Calculated properties

1. CaSnO3 (R3m), at 16 GPa: GW (G₀W₀@PBE) theoretical direct band gap 6.075 eV
2. Ta2O5 (Cmmm), -1% uniaxial strain along [010]: HSE06@PBE theoretical direct band gap 4.472 eV [experimental value: unstrained Ta2O5 (Amm2): band gap 4.0 eV (powder, diffuse reflectance)]
3. ordered Sc0.5Ga0.5N (No. 123), +1% biaxial strain in the (100) plane: HSEsol theoretical direct band gap 0.975 eV
4. PbGeSi2O8 (No. 5): LAK theoretical direct band gap 2.481 eV
5. Ba4Ti2PtO10 (Cmce), +3% uniaxial strain along [010]: HSE06 theoretical direct band gap 3.726 eV
6. anti-CdCl2-type cesium monoxide (No. 166), +2.4% biaxial strain in the (0001) plane, other dimensions held: HSE06@PBE theoretical direct band gap 2.769 eV [experimental value: unstrained Cs2O (R-3m): smallest direct gap 2.2 eV (powder, 4.2 K, optical absorption)]
7. cubic strontium titanium oxide, +2% biaxial strain in the (001) plane, other dimensions held: GW (G₀W₀@PBE) theoretical direct band gap 3.439 eV [experimental value: unstrained SrTiO3 (cubic perovskite, Pm-3m): smallest direct gap 3.75 eV (Γ-Γ)]
8. cubic lanthanum aluminum oxide (No. 221): HSE06@PBE theoretical direct band gap 5.314 eV [experimental value: LaAlO3 (R-3c): band gap 5.6 eV (single crystal, optical measurement)]